First-principles data

We ran SCAN on YScN2 in #123 (remark: without LO-TO splitting) and found that its top zone-centre optical mode is 541 cm^-1. When Na2InScF6 in #225 is calculated with PET-MAD-S 1.6 (machine-learned potential) (remark: without LO-TO splitting), the top zone-centre optical mode is 514 cm^-1. When rock-salt PbS is calculated with PET-OMat-S (machine-learned potential) (remark: without LO-TO splitting), the top zone-centre optical mode is 42 cm^-1. As measured, it has a highest zone-centre phonon of 65.04 cm⁻¹ (300 K, zone-centre TO phonon). We ran PBE+D3(BJ) on NbSe2Br2 in C2/m (+2.4% biaxial strain in the (001) plane) (remark: without LO-TO splitting) and found that its top zone-centre optical mode is 334 cm^-1.